Calculations on a 2D sheet of MoS2 with DFT-PBEsol (remark: without LO-TO splitting) yield a top optical phonon of 472 cm-1.

With DFT-PBEsol, we obtain for Mg5Zn3Se8 in R3m an energy of formation of -0.93 eV/atom.

Calculations on LaPbAlNbO6 in F-43m (+2% biaxial strain in the (111) plane, other dimensions held) with DFT-PBE yield a density of states within about 0.2 eV of the Fermi level of 0.543 states/eV per atom, an energy relative to the unstrained cell of 10.43 meV/atom and a mean in-plane stress, positive in tension of 6.394 GPa.

With DFT-PBE, we obtain for Ni3Os in I4/mmm a volume of 11.7 Å³/atom.

Calculations on SrBiO2I in Cmcm (-1.5% uniaxial strain along [100], other dimensions held) with DFT-PBEsol yield a hole mass (harmonic mean over directions) of 1.559 m_e, an energy relative to the unstrained cell of 1.660 meV/atom and a uniaxial stress, positive in tension of -1.617 GPa.

Calculations on Bi2InGaO6 in P-6m2 with DFT-PBE yield an energy of formation of -1.39 eV/atom.

With rev-vdW-DF2, we obtain for WSnS3Se in P3m1 an energy of formation of -0.42 eV/atom.

With DFT-PBE, we obtain for Al3AsSb2 in P3m1 (-3% biaxial strain in the (11-20) plane) a lattice constant a of 4.220 Å, a lattice constant c of 10.19 Å, a density of 4.116 g/cm³, a mean distance to the nearest neighbour of 2.542 Å, a shortest distance from Sb to its first shell of neighbours of 2.610 Å and a longest distance from Sb to its first shell of neighbours of 2.640 Å.

With DFT-PBEsol, we obtain for InGaScAlO6 in R3 (-1% uniaxial strain along [0001]) a mean transverse strain of 0.246 %.

With MACE-MPA-0 (machine-learned potential), we obtain for Sc2InAlN4 in Cmmm (+2% uniaxial strain along [100]) a volume of 11.3 Å³/atom.

Calculations on fcc Ir in Fm-3m with DFT-PBE yield an elastic constant C44 of 259.6 GPa, a Drude plasma energy (mean over directions) of 10.42 eV, a resistivity times mean free path, ρλ (mean over directions) of 3.739 10⁻¹⁶ Ω m², a transverse speed of sound in a polycrystal of 3.192 km/s and an elastic Debye temperature of 432.1 K. As measured, it has a C44 of 256 GPa (fcc, 298 K), a transverse speed of sound of 3042 m/s (polycrystal, 293 K) and a Debye temperature of 430 K (fcc, mean value). As measured, Ir (Fm-3m) has a product of resistivity and mean free path of 3.8 10⁻¹⁶ Ω m² (film, 295 K, by Fuchs' model, Fuchs-Sondheimer fit of resistivity against thickness).

With DFT-PBE, we obtain for BaSrHfZrO6 in Pmmm (+0.75% shear strain between [001] and [010]) (remark: doubtful: the cells may differ in a second way, such as a distortion that only some of them made, so their differences needn't come from the stated change) a hole mass (harmonic mean over directions) of 1.189 m_e.

With rev-vdW-DF2, we obtain for SnO in P4/nmm (on the lattice of PbO) a bulk modulus of 17 GPa. Measurements on SnO (P4/nmm) find a bulk modulus of 35 GPa (powder, energy-dispersive X-ray diffraction under pressure).

Calculations on RuSi2 in Fm-3m with DFT-PBEsol yield a density of states at the Fermi level of 0.853 states/eV per atom and a mean Fermi velocity of 5.142 10⁵ m/s.

Calculations on AlBNP in P-6m2 (-2.4% biaxial strain in the (0001) plane) with PET-OMat-S+D3(BJ) (machine-learned potential) yield a volume of 13.6 Å³/atom.

Calculations on NaW3O9 in P6/mmm with PET-OMat-S (machine-learned potential) (remark: without LO-TO splitting) yield a top optical phonon of 666 cm-1.

With DFT-r2SCAN, we obtain for Ga2B3N4P in Imm2 (on the lattice of Al2B3N4P) a calculated smallest direct gap of 1.272 eV.

Calculations on HfZrN2 in P-6m2 with PET-MAD-S 1.6 (machine-learned potential) yield a volume of 11.8 Å³/atom.

Calculations on In3P2Sb in P3m1 with PET-OMat-S (machine-learned potential) yield a lowest optical phonon at the zone centre (negative if imaginary) of 37.98 cm⁻¹.

With GFN1-xTB (tight binding), we obtain for InB5P6 in P-62m (at 2 GPa) a volume of 16.3 Å³/atom.

With GW (G0W0 from PBE), we obtain for Sc2GaN3 in P-3m1 (on the lattice of Sc2AlN3) a calculated smallest direct gap of 2.902 eV.

With LAK, we obtain for a 2D sheet of MgSn3O4 (remark: doubtful) an electron affinity of 2.85 eV.

Calculations on CdZn3O4 in R3m (+1.5% biaxial strain in the (0001) plane) with MACE-MPA-0+D3(BJ) (machine-learned potential) yield an energy relative to the unstrained cell of 3.437 meV/atom and a mean in-plane stress, positive in tension of 2.764 GPa.

With DFT-PBEsol, we obtain for GdFeO3-type SrRuO3 (-1% uniaxial strain along [001]) a density of states within about 0.4 eV of the Fermi level of 0.832 states/eV per atom, an energy relative to the unstrained cell of 0.591 meV/atom and a uniaxial stress, positive in tension of -1.567 GPa.